PET-OMAD-S+D3(BJ) (machine-learned potential) gives Ga2TeSe (R3m) (remark: without LO-TO splitting) a maximum zone-center phonon frequency (no LO-TO splitting) of 294 cm-1.
PBE+D3(BJ) gives cubic perovskite HgCsF<sub>3</sub> (-1% isotropic strain within the (001) plane) a calculated band gap of 1.02 eV.
PET-OMat-S (machine-learned potential) gives NiPtSi<sub>2</sub> (Pmc2<sub>1</sub>, orthorhombic) a formation energy from the elements of -0.57 eV atom⁻¹.
LDA gives SnNiLa<sub>2</sub>O<sub>6</sub> (P4/mmm, tetragonal) (remark: doubtful: it includes the strain energy of another functional's geometry) a formation energy from the elements of -2.49 eV atom⁻¹.
r2SCAN gives niobium nitride (I4<sub>1</sub>md, tetragonal) (-1.5% isotropic strain within the (001) plane) a cell volume per atom of 10.6 Å3/atom. In the lab, unstrained NbN (Fm-3m) shows a volume of 10.52 Å³/atom (diffraction).
PET-OMat-S+D3(BJ) (machine-learned potential) gives antimony telluride (R-3m, rhombohedral) (+4.5% axial strain in the [11-20] direction) a wavenumber of the lowest-lying optical phonon at the Brillouin zone centre (negative if imaginary) of 52.21 cm-1.
PBE predicts that Zr<sub>2</sub>HfCN<sub>2</sub> (P3m1, trigonal) (at 2 GPa) has an electronic DOS g(E<sub>F</sub>) of 0.312 states/eV per atom.
PBEsol gives CdAlInO<sub>4</sub> (R3m, rhombohedral) (remark: doubtful: it includes the strain energy of another functional's geometry) a formation energy from the elements of -1.95 eV atom⁻¹.
PBE predicts that D022-Ga<sub>3</sub>Ti has a wavenumber of the lowest-lying optical phonon at the Brillouin zone centre (negative if imaginary) of 105.5 cm-1.
PET-OMAD-S (machine-learned potential) gives ordered Ba<sub>0.5</sub>Sr<sub>0.5</sub>HfO<sub>3</sub> (Imm2, orthorhombic) (at 20 GPa) a cell volume per atom of 12.6 Å3/atom.
PET-OMat-S (machine-learned potential) predicts that TiCoMoAl (F-43m) has an aggregate compressional wave velocity V<sub>P</sub> of 5.505 km s⁻¹, a S-wave velocity of the polycrystalline material of 2.307 km s⁻¹ and a Debye temperature Θ<sub>D</sub> from the average sound velocity of 319.8 K.
HSE06 gives Nb<sub>4</sub>Li<sub>2</sub>O<sub>11</sub> (C2/m, monoclinic) a calculated band gap of 4.15 eV.